With rev-vdW-DF2, we obtain for IrRh (I41/amd) a DOS within ~0.2 eV of EF of 1.073 states/eV per atom and a mean Fermi speed of 5.108 10⁵ m/s.
Calculations on PdAgO2 (Pmmm) with HSE06 hybrid DFT yield a DOS within ~0.2 eV of EF of 0.212 states/eV per atom and a mean Fermi speed of 4.933 10⁵ m/s.
With TM, we obtain for TiNbWAg (Pmmm) (on the lattice of TiNbWRu) a DOS within ~0.2 eV of EF of 0.834 states/eV per atom and a mean Fermi speed of 3.911 10⁵ m/s.
With BLYP, we obtain for NiZn2Si (I4/mmm) a DOS within ~0.2 eV of EF of 0.420 states/eV per atom and a mean Fermi speed of 7.126 10⁵ m/s.
With HSE06 hybrid DFT, we obtain for V2W (C2/m) a DOS within ~0.2 eV of EF of 0.833 states/eV per atom.
Calculations on ZrNbRe2 (P4/mmm) with r2SCAN meta-GGA yield a DOS within ~0.2 eV of EF of 0.572 states/eV per atom and a mean Fermi speed of 5.545 10⁵ m/s.
Calculations on Hf2InN (P63/mmc) (+3% biaxial strain in the (11-20) plane, other dimensions held) with optB88-vdW yield a DOS within ~0.2 eV of EF of 0.385 states/eV per atom.
Calculations on Cu2Al3 (P-3m1) (+3.6% shear strain between [11-20] and [0001]) with r²SCAN+D3(BJ) yield a DOS within ~0.2 eV of EF of 0.223 states/eV per atom.
Calculations on Mo2RuRh3Si2 (I4mm) (-0.8% uniaxial strain along [110]) with v2-sregTM yield a DOS within ~0.2 eV of EF of 0.468 states/eV per atom.
With HSE06 hybrid DFT, we obtain for Mn3ZnC (Pm-3m) (+2.4% biaxial strain in the (110) plane) a DOS within ~0.2 eV of EF of 0.159 states/eV per atom, a spin polarisation in the vicinity of the Fermi level of 24.62 %, a maximum spin magnetic moment on a single atom of 3.754 μB and a mean in-plane stress (negative in compression) of 5.380 GPa. When unstrained Mn3ZnC (Pm-3m) is measured, the ordered moment is 1.3 μB (powder, for Mn, 295 K, neutron diffraction).
Calculations on Sr2RuAgSi2 (P-4m2) with r²SCAN+rVV10 yield a DOS within ~0.2 eV of EF of 0.473 states/eV per atom.
With HISS+SOC, we obtain for SrPtCuZn (R3m) a DOS within ~0.2 eV of EF of 0.350 states/eV per atom and a mean Fermi speed of 7.118 10⁵ m/s.